Simulation summary

Q: What does DFT-HSE06 give for Cs2NaYCl6 (space group Fm-3m)?
A: The computed E_gap is 6.60 eV.

Task: estimate the DFT-r2SCAN result for ordered Ga0.5Al0.5N (space group Pmn21) (+1.6% isotropic strain within the (001) plane).
Answer: computed E_gap 3.18 eV

Task: estimate the HSE06@PBE result for Bi1 Li2 Nb1 O6 (space group R3).
Answer: computed E_gap 2.69 eV

Task: estimate the DFT-PBE result for Ge1 O6 Si2 (space group C222).
Answer: computed E_gap 4.66 eV

Task: estimate the HSE06@PBE result for H1 I1 K1 Li1 (space group P4mm) (+1.5% isotropic strain within the (100) plane).
Answer: computed E_gap 4.62 eV

Task: estimate the HSE06@PBE result for a nanosheet of ordered Cd0.5Hg0.5Br2 (uniaxially strained in-plane by +1.6%, normal to a shortest lattice vector).
Answer: computed E_gap 3.22 eV

Task: estimate the DFT-PBE result for KCuVN2 (space group P-4m2) (+2% uniaxial strain along [110], other dimensions held).
Answer: computed E_gap 0.00 eV

Task: estimate the DFT-r2SCAN result for C3 Si2 Ti1 (space group I-4m2) (+2% isotropic strain within the (001) plane).
Answer: computed E_gap 1.14 eV

Task: estimate the GW (G0W0@PBE) result for ordered Zr0.75Ti0.25O2 (space group I-42m) (+2% isotropic strain within the (110) plane).
Answer: computed E_gap 5.21 eV

Task: estimate the HSE06@PBE result for Br1 In1 (space group Cmcm) (under 4.5 GPa).
Answer: computed E_gap 0.63 eV
In the lab, Br1 In1 (Cmcm) shows a band gap of 2.13 eV (an indirect exciton gap, at 2 K, by wavelength-modulated absorption, on a single crystal).

Q: What does DFT (LDA) give for C1 Pb1 Si1 Sn1 (space group Pmm2) (uniaxially strained by +2% along [010])?
A: The computed E_gap is 0.00 eV.

Task: estimate the HSEsol result for Ba1 O6 Sr1 Ti2 (space group Pm).
Answer: computed E_gap 3.36 eV
When Ba0.5Sr0.5TiO3 (alloy, Pm-3m) is measured, the optical gap is 3.2 eV (film, spin-coated at 8000 rpm on Si(100), annealed 850 C, reflectance Tauc plot).

Task: estimate the DFT-r2SCAN result for As1 O8 Sb1 V2 (space group P1) (fixed SbAsTa2O8 cell).
Answer: computed E_gap 1.07 eV

Task: estimate the DFT-r2SCAN result for ordered Ga0.5Al0.5As (space group Cm) (+1% isotropic strain within the (001) plane).
Answer: computed E_gap 1.21 eV

Task: estimate the DFT (LDA) result for ordered Ga0.625Al0.375N (space group Cm) (+1.2% isotropic strain within the (001) plane).
Answer: computed E_gap 2.37 eV

Task: estimate the DFT-HSE06 result for a nanosheet of La1 Nd1 S6.
Answer: computed E_gap 0.00 eV